Calculated properties

Within HSE, LiAg2(BF4)F2 (space group P1, triclinic) is found to have a calculated bandgap energy of 3.59 eV.
Within r²SCAN, Ba2Al3Si (space group Pmm2, orthorhombic) (remark: metallic, and in good metals electrons carry most of the heat) is found to have a B/G of 1.28, a P-wave velocity V_P of 5.04 km s⁻¹, a S-wave velocity V_S of 3.12 km s⁻¹, a mean sound velocity v_m of 3.44 km s⁻¹, a Debye temperature θ_D of 330 K and a minimum lattice thermal conductivity κ_min of 0.65 W/(m K).
YGaSi (space group P63/mmc, hexagonal) was studied in r²SCAN, where its color coordinate L* equals 82, its colour parameter a* equals 3, its colour coordinate b* equals 9 and its CIELAB chroma equals 9.
Within r²SCAN, LaRuIn (space group C2/m) is found to have a shear modulus of 30.1 GPa, a tensile modulus of 79.0 GPa, a Poisson's coefficient ν of 0.31, a mass density of 8.22 g/cm^3, a bulk modulus of elasticity of 68.3 GPa and a universal anisotropic index of 1.4.
Within r²SCAN, TiTa3B4 (space group Pmm2, orthorhombic) is found to have an elastic constant C11 of 565 GPa, an elastic constant C12 of 167 GPa, an elastic constant C13 of 135 GPa, an elastic constant C22 of 521 GPa, an elastic constant C23 of 142 GPa and an elastic constant C33 of 548 GPa.
CsMnIn2Cl5 (space group I4/mcm) was studied in r²SCAN+U+rVV10, where its m_e* (DOS) equals 0.79 m₀, its 300 K effective density of conduction-band states N_C equals 1.7e+19 per cm³, its energy offset of the next same-spin conduction band equals 0.28 eV, its hole effective mass m_h* equals 0.90 m₀, its density of states effective mass of holes equals 3.0 m₀ and its VB effective density of states at 300 K equals 1.3e+20 per cm³.
Within r²SCAN, ScGa2Ge (space group P4/mmm, tetragonal) is found to have a main component V_zz of the EFG tensor at Sc of 0.70 ×10²¹ V/m², a η_Q(Sc) of 0.00, a magnitude of e²qQ/h at the Sc site of 3.71 MHz, a highest ν_NQR(Sc) of 0.795 MHz, a main component V_zz of the EFG tensor at Ga of 4.66 ×10²¹ V/m² and a η_Q(Ga) of 0.65.
TiFe12 (space group I4/mmm, tetragonal) was studied in r²SCAN, where its mean Ti Bader volume equals 11.6 Å3 and its mean Fe Bader volume equals 12.7 Å3.
Na2MnTi2Te6 (space group C2/m, monoclinic) was studied in r²SCAN+rVV10, where its total magnetic moment per atom equals 0.46 μB per atom.
Within r²SCAN, Ca2Pt2GaSn3 (space group Cm, monoclinic) is found to have an elastic constant C46 of 1.3 GPa.
WCrMnAl (space group F-43m, cubic) was studied in r²SCAN, where its total DOS at the Fermi energy calculated with SOC equals 0.73 per eV per atom and its spin-orbit-corrected cohesive energy E_coh equals 4.50 eV per atom.
Within r²SCAN, ScPd3Sn2 (space group Cmmm) is found to have a cell volume per atom of 18.1 Å^3/atom.
AcMn2SnO6 (space group P1, triclinic) was studied in r²SCAN+U shifted to the HSE06 gap, where its long-wavelength limit of the optical refractive index n_∞ equals 2.14, its ε_inf equals 4.57, its RI at 589 nm equals 2.28, its birefringence Δn at long wavelengths equals 0.208, its birefringence at 589 nm equals 0.345 and its optical absorption edge at 1 μm⁻¹ (direct transitions only) equals 2.71 eV.
Within r²SCAN+rVV10, C17H16N4S (space group P-1) is found to have an energy above the convex hull of 202 meV/atom, a cohesive energy E_c of 5.02 eV per atom and a mass density of 1.40 g/cm^3.
Within r²SCAN, LiBa2Cu3O6 (space group Fmmm) is found to have a cell volume per atom of 13.8 Å^3/atom. In the lab, LiBa2Cu3O6 (Fmmm) shows a volume of 14.09 Å³/atom (diffraction).
Within r²SCAN, ScZr5Ni6 (space group Immm) is found to have an occupation n_3d per Sc atom of 1.9, a barycentre of the filled part of the Sc 3d band referenced to the Fermi energy of -2.28 eV, an occupation n_4d per Zr atom of 3.2, a barycentre of the filled part of the Zr 4d band referenced to the Fermi energy of -2.35 eV, an occupation n_3d per Ni atom of 8.8 and a barycentre of the filled part of the Ni 3d band referenced to the Fermi energy of -2.18 eV.
Y4In2CN (space group P-3m1) was studied in r²SCAN, where its cell volume per atom equals 22.1 Å^3/atom.
Mg4NiRh (space group I422, tetragonal) was studied in r²SCAN, where its plasma frequency ω_p equals 5.71 eV, its root-mean-square Fermi velocity equals 7.88 ×10⁵ m/s, its ρλ equals 12.2 ×10⁻¹⁶ Ω m², its min. plasma freq. equals 4.52 eV, its maximum Drude plasma frequency equals 6.22 eV and its ρλ along the most favorable axis equals 10.4 ×10⁻¹⁶ Ω m².
Within GW (G0W0 from r²SCAN), cristobalite-type boron arsenate is found to have a calculated bandgap energy of 8.30 eV.
Within r²SCAN, SrPd9As2 (space group I41/amd, tetragonal) is found to have an average interband contribution to Im(ε) in the 800–2500 nm range of 46.
YSc3(BO3)4 (space group P-1, triclinic) was studied in r²SCAN, where its nearest-neighbour B–O distance equals 1.37 Å, its nearest-neighbour Sc–O distance equals 2.07 Å and its nearest-neighbour Y–O distance equals 2.26 Å.
C16H13BF2O3 (space group P-1, triclinic) was studied in HSE, where its calculated min. direct gap equals 2.56 eV and its calculated band gap including spin-orbit coupling equals 2.47 eV.
ZnCoON (space group P4/nmm, tetragonal) was studied in r²SCAN shifted to the HSE06 gap, where its long-wavelength limit of the optical refractive index n_∞ equals 2.69, its ε_inf equals 7.21, its RI at 589 nm equals 3.08, its birefringence Δn at long wavelengths equals 0.207, its birefringence at 589 nm equals 0.257 and its optical absorption edge at 1 μm⁻¹ (direct transitions only) equals 2.47 eV.
Within r²SCAN, K4IrO5 (space group I4) is found to have a ⟨q_Bader⟩(K) of 0.84 e, a ⟨q_Bader⟩(Ir) of 2.06 e and a ⟨q_Bader⟩(O) of -1.08 e.